Calculated properties

Compound & Symmetry & Case & measured & Theory & Atomic volume [Å³ per atom] \\
\hline
wurtzite ZnO & P63mc & +1% uniaxial strain along [1-100] & unstrained ZnO (P63mc): volume = 11.90 Å³/atom (298 K, diffraction) & HISS & 11.7 \\